First-principles data

PET-OMat-S (machine-learned potential) gives TaNb2W3Al2 (space group C2) an average volume per atom of 16.6 Å^3/atom. MACE-MPA-0 (machine-learned potential) predicts that MgScInSiO$_{6}$ (space group R3, rhombohedral) has a Voigt–Reuss–Hill shear modulus of 87.89 GPa, a VRH-averaged elastic modulus E of 220.7 GPa, a stiffness matrix element C11 of 317.1 GPa, a stiffness matrix element C12 of 128.6 GPa, a stiffness matrix element C13 of 70.92 GPa and a stiffness matrix element C33 of 218.2 GPa. HSE06@PBE gives a freestanding sheet of tin disulfide (SnS$_{2}$) (both in-plane lattice constants changed by -1.2%) a calculated direct band gap of 2.725 eV. PBEsol+D3(BJ) predicts that Hf2NbMo3 (space group R-3m) (+2% biaxial strain in the (0001) plane) has an average volume per atom of 17.8 Å^3/atom. PBEsol gives ScPt$_{2}$Hg (space group P4/mmm, tetragonal) an average volume per atom of 17.0 Å^3/atom. PBEsol gives ScTi$_{2}$Cr$_{3}$ (space group P4/mmm, tetragonal) (remark: not the ground state) a net spin moment of 0.85 μ_B/atom. r2SCAN gives Lu3CuSiSe7 (space group P63) a calculated energy gap of 1.95 eV. HSE06 gives Mg3PtAu2 (space group P4/mmm) a DOS near E$_{F}$ (about ±0.2 eV) of 0.252 states/eV per atom. PBEsol gives MgZr$_{4}$In$_{5}$ (space group P4/mmm, tetragonal) a DOS near E$_{F}$ (about ±0.2 eV) of 0.580 states/eV per atom. r2SCAN predicts that HfTaTi$_{2}$O$_{8}$ (space group C2/m, monoclinic) (+4.5% equibiaxial strain in (001), other strain components zero) has a ⟨d$_{NN}$⟩ of 2.044 Å, a smallest first-neighbour distance of oxygen of 2.024 Å and a largest O–ligand distance in the first coordination shell of 2.131 Å. HISS predicts that AuCu2Sn4 (space group C2/m) has a calculated energy gap of 0.00 eV. MS-B86bl predicts that Ruddlesden–Popper Sr$_{3}$V$_{2}$O$_{7}$ (P = 4.5 GPa) has a DOS near E$_{F}$ (about ±0.4 eV) of 0.326 states/eV per atom, a spin polarization around the Fermi energy of 87.51 % and a maximum spin magnetic moment on a single atom of 1.000 Bohr magnetons. BLYP gives InZrCu$_{4}$ (space group F$\bar{4}$3m, cubic) a calculated energy gap of 0.00 eV. PBEsol gives Pt$_{5}$NiAu$_{4}$ (space group P4/mmm, tetragonal) a formation energy per atom of 0.04 eV atom⁻¹. r2SCAN predicts that Cu2Al5 (space group I4/mmm) (-2.25% biaxial strain in the (100) plane, other dimensions held) has a DOS near E$_{F}$ (about ±0.2 eV) of 0.330 states/eV per atom, an E$_{strain}$ of 12.47 meV/atom and a mean in-plane stress σ$_{∥}$ (positive = tensile) of -6.237 GPa. PET-OMAD-S (machine-learned potential) gives In$_{8}$N$_{3}$As$_{4}$Sb (space group P3m1, trigonal) an average volume per atom of 23.7 Å^3/atom. HSE06 gives La$_{3}$Cu$_{2}$Cd$_{4}$ (space group C2/m, monoclinic) an average volume per atom of 25.3 Å^3/atom. PET-OMat-S (machine-learned potential) predicts that PtTiGeSi (space group P4mm, tetragonal) (remark: without LO-TO splitting) has a maximum zone-center phonon frequency (no LO-TO splitting) of 309 cm⁻¹. r2SCAN gives YPdP (space group P$\bar{6}$m2, hexagonal) an elastic Debye temperature θ$_{D}$ of 340.3 K. r2SCAN predicts that Cu$_{2}$Sc$_{2}$Se$_{2}$TeS (space group P1, triclinic) has a CBM effective mass of 0.52 m_e. r2SCAN gives Hg$_{5}$Mg$_{2}$S$_{7}$ (space group R$\bar{3}$m, rhombohedral) a crystallographic density D$_{x}$ of 7.497 g/cm^3, a ⟨d$_{NN}$⟩ of 2.708 Å, a lattice constant a of 3.836 Å, a unit cell dimension c of 66.52 Å and an average S-site bond length (6 nearest neighbors) of 2.724 Å. GW (G₀W₀@HSE06) predicts that antipolar orthorhombic zirconia (ε$_{biax}$ = -1.6% in the (001) plane) has a calculated direct band gap of 5.927 eV. Experimentally, unstrained ZrO2 (monoclinic, P21/c) has a smallest direct gap of 5.3 eV (electron energy loss spectroscopy). PBEsol predicts that β-beryllium oxide (ε$_{biax}$ = -1% in the (001) plane) has a lowest q = 0 optical phonon frequency ν$_{opt}$ (minus sign if imaginary) of 175.7 cm⁻¹, a mean electronic dielectric constant ε$_{∞}$ of 3.045, a directionally averaged long-wavelength refractive index of 1.745 and a double refraction (n$_{e}$ − n$_{o}$) of -0.011. Measurements on unstrained BeO (P63mc) find an electronic permittivity of 3 (optical dielectric constant) and a size of the birefringence of 0.014 (single crystal). Measurements on unstrained BeO (wurtzite, P63mc) find a refractive index of 1.73 (at 589 nm, 293 K). GLLB-SC gives GeSiO4 (space group Fdd2) (+1.5% uniaxial strain along [001]) a CBM effective mass of 0.55 m_e. HSE06 predicts that Co$_{3}$Pt$_{2}$Cu$_{2}$ (space group C2/m, monoclinic) has a net spin moment of 0.97 μ_B/atom. r2SCAN+D3(BJ) gives C$_{10}$H$_{12}$O$_{8}$ (space group P$\bar{1}$, triclinic) (P = 1 GPa) (remark: doubtful) a hole conductivity effective mass (directional harmonic mean) of 4.799 m_e. r2SCAN predicts that LiMnBi (space group P4/nmm, tetragonal) has a hole conductivity effective mass (directional harmonic mean) of 0.328 m_e and a maximum spin magnetic moment on a single atom of 4.156 Bohr magnetons. HSE06 predicts that Cd$_{2}$HgZnSe$_{4}$ (space group Pm, monoclinic) has a calculated energy gap of 1.06 eV. optB88-vdW predicts that La2AlSi (space group Amm2) has an elastic Debye temperature θ$_{D}$ of 289.6 K. HSE06 gives Al$_{2}$ZrO$_{5}$ (space group Cmcm, orthorhombic) an average volume per atom of 11.1 Å^3/atom. r2SCAN gives Ta5V2 (space group I4/mmm) a DOS near E$_{F}$ (about ±0.2 eV) of 1.363 states/eV per atom. LDA predicts that CuCoP$_{2}$O$_{7}$ (space group C2, monoclinic) has a maximum spin magnetic moment on a single atom of 2.744 Bohr magnetons.